* CuCd24Zn7O32 (Cm): r2SCAN meta-GGA ΔE_f -1.25 eV atom⁻¹
* Y3C2 (P-3m1): r²SCAN+rVV10 total magnetic moment per atom 0.00 Bohr magnetons per atom
* cubic MgZn₃S₄ (P4̄3m, cubic): HSE06 hybrid DFT cell volume per atom 20.6 A^3/atom
* TiP-type ZrAs (P6₃/mmc, hexagonal), (202̄1) facet: r2SCAN meta-GGA surface energy γ 1.29 J m⁻²
* monoclinic CuV(PO₄)₂ (P2₁/m, monoclinic): r²SCAN+U maximum on-site magnetic moment 0.84 μ_B, μ_0M_s 0.00 T, energy of the lowest non-ferromagnetic order relative to the ferromagnetic state -5 meV per magnetic atom
* CdUF6 (Fm-3m): r²SCAN+rVV10 cell volume per atom 21.2 A^3/atom
* cubic Zr₃CdN (Pm3̄m, cubic), neutral N monovacancy: r2SCAN meta-GGA vacancy-induced Δμ_tot 0.00 μ_B
* Sc2Mn4Al3C3 (C2/c): r²SCAN+rVV10 ΔE_f -0.42 eV atom⁻¹
* tetragonal TiGe₂O₆ (P4₂/mnm, tetragonal): HSEsol total magnetic moment per atom 0.00 Bohr magnetons per atom
* orthorhombic CeIrGa (Pnma, orthorhombic): r2SCAN meta-GGA (remark: the magnetic order is undecided) total magnetic moment per atom 0.08 Bohr magnetons per atom
* triclinic Ni₇PdSi₈ (P1̄, triclinic), (11̄0) facet, spin polarization neglected: r2SCAN meta-GGA workfunction 4.50 eV
* rhombohedral ZnPdF₆ (R3̄, rhombohedral): r2SCAN meta-GGA cell volume per atom 12.1 A^3/atom; vs measured: volume 12.10 Å³/atom (diffraction)
* triclinic Sr₁₆Sc₇ZrW₈O₄₈ (P1, triclinic): r²SCAN+U bulk modulus K 162 GPa
* trigonal Cs₃Te₂S (P31m, trigonal): r²SCAN+rVV10 total magnetic moment per atom 0.00 Bohr magnetons per atom
* Cu8Ge (I4/mmm): r²SCAN+rVV10 bulk modulus K 163 GPa
* Nb2Co3Ge (P63/mmc), (10-11) surface: r2SCAN meta-GGA surface energy γ 2.55 J m⁻²
* Cu2SiO3 (Cmc21): HSE06 hybrid DFT calculated energy band gap 2.92 eV
* monoclinic LaC₂IO₆ (C2/c, monoclinic), (110) facet: r²SCAN+rVV10 surface energy γ 0.26 J m⁻²
* trigonal RhSi₂O(PO₄)₃ (P321, trigonal): r2SCAN meta-GGA bulk modulus K 47 GPa
* orthorhombic Cr₅Si (Cmmm, orthorhombic), spin polarization neglected: r2SCAN meta-GGA ΔE_f 0.03 eV atom⁻¹
* tetragonal CaH (P4/nmm, tetragonal): r²SCAN+rVV10 total magnetic moment per atom 0.00 Bohr magnetons per atom
* orthorhombic Y₃InSe₆ (Cmc2₁, orthorhombic): r²SCAN+rVV10 bulk modulus K 58 GPa
* LaTi7Ta8C16 (P-1): DFT (PBEsol) cell volume per atom 11.0 A^3/atom
* wurtz-kesterite Li₂ZnSnS₄: DD-r²SCANH with spin-orbit coupling calculated energy band gap 4.07 eV; vs measured: band gap 2.87 eV (powder, diffuse reflectance)
* cubic MgSc₂S₄ (Fd3̄m, cubic): r²SCAN+rVV10 cell volume per atom 21.4 A^3/atom; vs measured: volume 21.43 Å³/atom (diffraction)
* Pd8Au2Te (C2/m): r2SCAN meta-GGA crystal density 13.02 g/cm^3, formation energy ΔE_cp relative to the most competing phases 6 meV per atom, cohesive energy (E_coh) 3.96 eV atom⁻¹, density of states at the Fermi energy 0.53 per eV per atom
* orthorhombic Ta₂O₅ (Pmmn, orthorhombic): HSE06 hybrid DFT calculated energy band gap 3.78 eV; vs measured: Ta2O5 (phase not stated): band gap 4.0 eV (approximate)
* rhombohedral Y₂CoNi₅ (R3m, rhombohedral), neutral Y monovacancy, yttrium-rich environment: r2SCAN meta-GGA defect formation enthalpy ΔH_f 2.06 eV
* orthorhombic RhRuO₄ (Cmmm, orthorhombic): r2SCAN meta-GGA crystal density 7.13 g/cm^3, formation energy ΔE_cp relative to the most competing phases -9 meV per atom, cohesive energy (E_coh) 4.95 eV atom⁻¹, density of states at the Fermi energy 0.24 per eV per atom
* monoclinic CuP₂ (P2₁/c, monoclinic): r2SCAN meta-GGA crystal density 4.35 g/cm^3, formation energy ΔE_cp relative to the most competing phases -23 meV per atom, cohesive energy (E_coh) 3.72 eV atom⁻¹; vs measured: density 4.2 g/cm³ (CuP2 type, 298 K)
* Ga7AlO12 (P-1): r2SCAN meta-GGA cell volume per atom 10.3 A^3/atom
* CaCrF6 (R-3): r²SCAN+U cell volume per atom 14.3 A^3/atom; vs measured: volume 14.54 Å³/atom (diffraction)